cesium iodate (No. 160) by PET-OMAD-S (machine-learned potential) (remark: without LO-TO splitting) -> highest-frequency Γ mode without LO–TO splitting 691 cm⁻¹
zinc-blende ZnS, biaxial ε∥ = +1.6%, (110) plane by Stillinger-Weber (force field) -> mean atomic volume 20 Å³ per atom; vs observed: unstrained ZnS (F-43m): volume = 19.78 Å³/atom (diffraction)
Pr2Co3CuB4 (C222) by PBEsol -> volumetric mass density 7.744 g/cc, mean nearest-neighbour (NN) spacing 2.151 Å, cell parameter a 4.959 Å, lattice constant b 9.855 Å, lattice parameter c 4.962 Å, mean nearest-neighbour (NN) distance of cobalt for a coordination number of 4 1.988 Å
LaYCu2O2Te2 (No. 99) by TASK -> hole effective mass mh* harmonically averaged over directions 0.496 m₀
Ge2AsPSe2 (P-1) by vdW-DF3-opt1 -> ΔE_mix vs. C2/m GeAsSe and C2/m GePSe 4.374 meV per atom
LiCu2VSe4 (No. 111) by HSE06 -> formation energy -0.8 eV/atom
ordered Cd0.2Zn0.8S0.6Te0.4 (No. 44) by Stillinger-Weber (force field) -> mean atomic volume 24 Å³ per atom
LaBrI2 (No. 11) by PET-OMat-S (machine-learned potential) -> Hill shear modulus 9.99 GPa, Young's modulus (Voigt–Reuss–Hill average) 25.24 GPa, Poisson's ratio νH in the Hill approximation 0.264, longitudinal sound speed in the polycrystalline material 2.447 km/s, transverse elastic wave velocity in the polycrystal 1.387 km/s, Debye temperature ΘD from the average sound velocity 136.8 K
Gd2S3-type scandium oxide (No. 62) by GW (G₀W₀@r²SCAN) -> theoretical bandgap energy 4.2 eV; vs observed: Sc2O3 (bixbyite, Ia-3): band gap = 6.3 eV
BiFeO3 (Pm) by r²SCAN+SOC (remark: not the ground state) -> largest local magnetic moment (spin contribution) 4.063 Bohr magnetons, magnitude of the largest atomic orbital magnetic moment 0.015 Bohr magnetons; vs observed: BiFeO3 (rhombohedrally distorted perovskite, R3c): ordered moment = 4.11 μB (single crystal, for Fe)
LaCuAs (P63/mmc), on the lattice of LaAgAs by r2SCAN (remark: without LO-TO splitting) -> highest-frequency Γ mode without LO–TO splitting 144 cm⁻¹
Cs2Cd2SnTe4 (C2/m), -1% uniaxial strain along [100] by PBEsol -> frequency of the lowest Γ-point optical mode (negative values denote imaginary frequencies) 35.44 cm⁻¹, average high-frequency dielectric constant 8.321, orientationally averaged refractive index in the long-wavelength limit 2.885
HfZrCo2Zn (No. 44) by HSE06 -> incompressibility 157 GPa
tetragonal scheelite lutetium niobate by r2SCAN -> mean atomic volume 12 Å³ per atom
LaMo2Si2C (No. 123) by r2SCAN -> elastic stiffness coefficient c33 294.2 GPa, elastic stiffness coefficient c44 96.40 GPa, Poisson's ratio νH in the Hill approximation 0.241, longitudinal sound speed in the polycrystalline material 6.883 km/s, transverse elastic wave velocity in the polycrystal 4.019 km/s, Debye temperature ΘD from the average sound velocity 522.3 K
IrGa2 (No. 71) by PBEsol -> density of states within about 0.2 eV of the Fermi energy 0.240 states/eV per atom, ⟨vF⟩ 6.905 10⁵ m/s, Hill shear modulus 92.74 GPa, Young's modulus (Voigt–Reuss–Hill average) 239.1 GPa, free-carrier plasma energy averaged over all directions 4.962 eV, product of resistivity and electron mean free path, averaged over directions 16.18 10⁻¹⁶ Ω m²